Task: estimate the MACE-MPA-0 (machine-learned potential) result for an Al<sub>Ga</sub> center in GaIn<sub>2</sub>ScO<sub>6</sub> [R3, no. 146] (1 out of 4).
Answer: substitution energy -2.73 eV

Task: estimate the r2SCAN meta-GGA result for a free-standing 2D crystal of CrBr<sub>2</sub>Cl.
Answer: net magnetic moment 0.75 μB/atom

Task: estimate the PBE+D3(BJ) result for a free-standing 2D crystal of epsilon-InSe [P-6m2, no. 187] (number of layers: 1).
Answer: electron affinity 4.36 eV
When InSe (layered, R3m) is measured, the electron affinity is 4.45 eV (few layers).

Q: What does PBE+D3(BJ) give for a free-standing 2D crystal of Sc<sub>2</sub>Te<sub>3</sub> [R-3m, no. 166] (thickness of 3 layers)?
A: The electron affinity is 4.88 eV.

Task: estimate the GGA-PBE result for a neutral v<sub>O</sub> center (next to 2 Ir) in IrWO<sub>6</sub> [P4/mmm, no. 123] (32-atom simulation cell).
Answer: density of states within about 0.4 eV of the Fermi level 0.510 states/eV per atom

Task: estimate the PW91 result for Ge<sub>3</sub>Sn<sub>3</sub>N<sub>8</sub> [P-6, no. 174].
Answer: mean electron effective mass 0.17 m_e

Task: estimate the r2SCAN+rVV10 result for K<sub>2</sub>SeBr<sub>3</sub>Cl<sub>3</sub> [R-3m, no. 166] (remark: doubtful: it includes the strain energy of another functional's geometry).
Answer: formation energy -1.27 eV/atom

Task: estimate the GGA-PBEsol result for a neutral N vacancy in w-BN [P63mc] (36-atom cell).
Answer: net spin moment of the cell 0.968 μB and largest spin moment on one atom 0.279 μB

Q: What does PET-OMat-S (machine-learned potential) give for Mn<sub>4</sub>Sb<sub>3</sub>As [P-6m2, no. 187]?
A: The shear modulus (Hill average) is 38.00 GPa, the Young's modulus (Hill average) is 93.89 GPa, the highest zone-centre vibration of the computed cell is 238.0 cm⁻¹, the Poisson's ratio (Hill average) is 0.235, the longitudinal speed of sound in a polycrystal is 3.914 km/s and the transverse speed of sound in a polycrystal is 2.303 km/s.

Q: What does r2SCAN+D4 give for Na2H6SeSO10 [P1]?
A: The mean electron effective mass is 0.80 m_e.

Task: estimate the GGA-PBEsol result for a free-standing 2D crystal of Sn<sub>4</sub>S<sub>4</sub>TeSe<sub>3</sub> (remark: doubtful).
Answer: ionization energy 5.50 eV

Task: estimate the GGA-PBE result for a (10-10) slab of 6H-ZnS (7.8 Å thick film).
Answer: surface energy 0.72 J/m2

Q: What does GGA-PBE give for a S<sub>P</sub> center in Ga<sub>2</sub>NP [P3m1, no. 156] (biaxial ε<sub>∥</sub> = -4.5% on (0001), 25% S)?
A: The density of states within about 0.4 eV of the Fermi level is 0.144 states/eV per atom.

Task: estimate the GGA-PBE result for Pb<sub>4</sub>Pt [P4/nbm, no. 125].
Answer: density of states within about 0.2 eV of the Fermi level 0.545 states/eV per atom

Task: estimate the GGA-PBEsol result for the (100) surface of tetragonal TlInTe2 [I4/mcm] (12.6 Å film).
Answer: electron affinity 4.44 eV

Task: estimate the PBE+D3 result for a neutral v<sub>Se</sub> center (site 1 of 3) in a sheet of Ge<sub>2</sub>SSe<sub>3</sub> (relative to the pure elements, supercell of 36 atoms) (remark: doubtful: it includes the strain energy of another functional's geometry).
Answer: formation energy 0.08 eV

Q: What does WC give for LiGdAg2 [P4/mmm]?
A: The density of states within about 0.4 eV of the Fermi level is 1.026 states/eV per atom, the spin polarisation near the Fermi level is -39.64 % and the largest spin moment on one atom is 7.085 μB.

Q: What does GGA-PBEsol give for a (100) slab of ZnNaSb [P4/nmm, no. 129] (6.6 Å thick film) (remark: doubtful)?
A: The density of states within about 0.2 eV of the Fermi level is 0.118 states/eV per atom.

Task: estimate the GGA-PBE result for a (110) film of RuIr (about 8 Å thick ({100} on the underlying cubic axes), with Ni for the outermost Ir).
Answer: density of states within about 0.2 eV of the Fermi level 1.431 states/eV per atom

Q: What does GGA-PBE give for a neutral Li<sub>i</sub> center in orthorhombic CuSrO<sub>2</sub> (32-atom simulation cell)?
A: The density of states within about 0.4 eV of the Fermi level is 0.197 states/eV per atom.

Task: estimate the GGA-PBEsol result for In<sub>5</sub>P<sub>2</sub>AsSb<sub>2</sub> [Cm, no. 8].
Answer: volume 29.4 Å³/atom

Task: estimate the GGA-PBEsol result for a neutral In<sub>Ti</sub> center in InTiZrN [P-6m2, no. 187] (32-atom simulation cell).
Answer: density of states within about 0.4 eV of the Fermi level 0.484 states/eV per atom

Q: What does PET-OMAD-S (machine-learned potential) give for a (110) slab of V<sub>4</sub>Ta [C2/m, no. 12] (8.1 Å thick film)?
A: The surface energy is 2.52 J/m2.

Task: estimate the r2SCAN+D3(BJ) result for a free-standing 2D crystal of ReMo<sub>2</sub>S<sub>3</sub>Se<sub>3</sub> [Cm, no. 8] (number of layers: 1).
Answer: mean distance to the nearest neighbour 2.425 Å, height between the outermost atoms 3.342 Å, lattice constant a 3.307 Å and lattice constant b 16.87 Å